FeB$_{4}$ (P6$_{3}$/mmc), (10-10) facet, thickness t = 9.9 Å | HSE06 (remark: doubtful) | workfunction 5.15 eV
Rb$_{2}$TcF$_{6}$ (P-3m1), neutral V$_\text{F}$ center, 27-atom simulation cell, with respect to the elemental phases | r2SCAN+D3(BJ) | formation energy 4.68 eV
NbNiB$_{2}$ (Pnma), (001) facet, thickness t = 12.2 Å | r2SCAN+rVV10 | surface formation energy 3.44 J/m^2
CrMoPt2Pd2 (Pmm2) | r2SCAN | electronic DOS in a window of about ±0.4 eV centered on the Fermi energy 0.792 states/eV per atom
CoNiGe (P-62m), (10-10) facet, thickness t = 5.7 Å | PBEsol | magnetization M 0.37 Bohr magnetons per atom
Sc$_{8}$InS$_{4}$ (I4/m), (101) facet, thickness t = 6.9 Å | BLYP | electronic DOS in a window of about ±0.2 eV centered on the Fermi energy 0.908 states/eV per atom
ordered Ga$_{0.6}$Al$_{0.4}$P$_{0.6}$Sb$_{0.4}$ (R3m), (11-20) facet, thickness t = 4.0 Å | PBEsol | surface formation energy 0.52 J/m^2
AgIF$_{6}$ (Fm-3m), Pt$_\text{Ag}$ center, site fraction 1/4 | r2SCAN (remark: doubtful) | average nearest-neighbor distance at the 6-coordinate dopant site 1.999 angstrom | relative change in volume per atom -1.363 %
TaWMo$_{2}$Se$_{8}$ (P-6m2), Bi$_\text{Mo}$ center, site fraction 1/6 | r2SCAN+rVV10 | a-axis lattice constant 3.410 angstrom | length of lattice vector c 26.01 angstrom | average nearest-neighbor distance at the 6-coordinate dopant site 2.826 angstrom | relative change in volume per atom 3.337 %
CsCuBr3 (I4/mmm), (100) surface, 14.6 Å film | PBEsol | valence band maximum below the vacuum level 6.08 eV
Sc$_{4}$SbTeSeS (P2/m) | r2SCAN | volume 22.1 Å³/atom
chalcopyrite MgGeP$_{2}$, Ag$_\text{Mg}$ center, 25% Ag doping | HSE06 | calculated max. energy gap near E$_{F}$ 1.524 eV | calculated energy separation between the highest filled and lowest empty states 0.000 eV; vs lab value: undoped MgGeP2 (sphalerite, F-43m): band gap 2.0 eV
ordered GeS$_{0.375}$Se$_{0.375}$Te$_{0.25}$ (Cm), isolated sheet, 2 ML | r2SCAN+SOC | calculated E$_{g}$^dir 1.010 eV
CaTa4O11 (P6322), Zr substituting for Ta (site 2 of 2), 1 in 8 | PBEsol | calculated max. energy gap near E$_{F}$ 3.624 eV | calculated energy separation between the highest filled and lowest empty states 0.000 eV; vs lab value: undoped CaTa4O11 (P6322): band gap 4.5 eV (optical transmission)
ordered Mg$_{0.25}$Zn$_{0.75}$O (P2$_{1}$/m), (010) facet, thickness t = 6.0 Å | r2SCAN+D3(BJ) | surface formation energy 2.11 J/m^2
Cu$_{2}$HgSiSe$_{2}$Te$_{2}$ (Fmm2) | HSE06 | calculated E$_{g}$^dir 0.832 eV